{"formula": "HfCsOF3", "sg": "#47", "xc": "r²SCAN+rVV10", "average volume per atom [Å³/atom]": 18.4}
{"formula": "PtRa", "sg": "#194", "xc": "r2SCAN", "ρ [g/cc]": 10.76, "decomposition energy (negative if stable) [meV atom⁻¹]": -39, "cohesive energy [eV/atom]": 4.33, "D(E_F) [per eV per atom]": 0.22}
{"formula": "CoThC2", "sg": "#38", "xc": "r2SCAN", "computed band gap [eV]": 0.00, "measured": "band gap 0 eV (a metal, no gap)"}
{"formula": "Mg2CuI2Br3", "sg": "#11", "case": "gap: HSE06", "xc": "the Bethe-Salpeter equation (on r²SCAN's bands)", "Bethe-Salpeter binding energy E_b of the first singlet exciton [eV]": 0.638}
{"formula": "NH4OF5", "sg": "#5", "xc": "HSE06", "computed smallest direct gap [eV]": 5.40}
{"formula": "CaSeBr", "sg": "#14", "xc": "vdW-DF-cx", "total magnetic moment per atom [μB per atom]": 0.00}
{"formula": "AuK3Ge4", "sg": "#59", "xc": "r2SCAN", "average volume per atom [Å³/atom]": 30.4, "measured": "volume 30.13 Å³/atom (diffraction)"}
{"formula": "NbCu3Se3S", "sg": "#160", "xc": "r²SCAN+rVV10", "total magnetic moment per atom [μB per atom]": 0.00}
{"formula": "arsenopyrite-type RuSbTe", "case": "temperature: 300", "xc": "r2SCAN", "largest eigenvalue of κ_lat (r2SCAN, phonon BTE, T = 300 K) [W/(m K)]": 18.86, "κ_lat along the lowest-conductivity axis (T = 300 K, r²SCAN) [W/(m K)]": 16.59, "κ_ph anisotropy (most conductive over least conductive direction) at T = 300 K in r2SCAN": 1.1, "directionally averaged lattice thermal conductivity κ_l at 300 K for a monoisotopic composition (Peierls–Boltzmann equation, r2SCAN) [W/(m K)]": 18.77, "mean relative phonon linewidth at 300 K (r2SCAN) [%]": 0.2, "4-phonon to total scattering rate ratio for heat-carrying modes (phonon BTE, r2SCAN, 300 K) [%]": 3}
{"formula": "Mg17Ca2", "sg": "#166", "case": "wavelength: 350, thickness: 10", "xc": "PBEsol", "b*": 0.00, "CIELAB chroma C*_ab": 0.00, "flat-surface absorptance averaged over the solar spectrum [%]": 15, "luminous transmittance in daylight (10 nm film) [%]": 29, "energy width of the hyperbolic regime [eV]": 0.00, "reflectance difference between polarizations at 350 nm [points]": 2}
{"formula": "filled skutterudite Pt4UGe12", "xc": "r2SCAN", "remark": "the magnetic order is undecided", "total magnetic moment per atom [μB per atom]": 0.12}
{"formula": "Li6SrCa2O6", "sg": "R-3", "xc": "r2SCAN", "⟨ħω_LO⟩ [meV]": 72}